Computed values

1. 3R-NbSe2 (space group R3m), non-spin-polarized: r2SCAN+rVV10 volume per atom 22.3 Å³ per atom; vs lab value: NbSe2 (R3m): volume 21.62 Å³/atom (diffraction)
2. monoclinic Ga2Si2O7 (space group P21/c): DD-RSH-CAM with spin-orbit coupling calculated Eg 8.03 eV
3. trigonal Li2SrSiO4 (space group P3121): r2SCAN volumetric mass density 3.56 g cm⁻³, energy relative to competing phases -20 meV/atom, cohesive energy 5.52 eV per atom
4. RbNa3Ag8 (space group R3m): r2SCAN calculated Eg 0.00 eV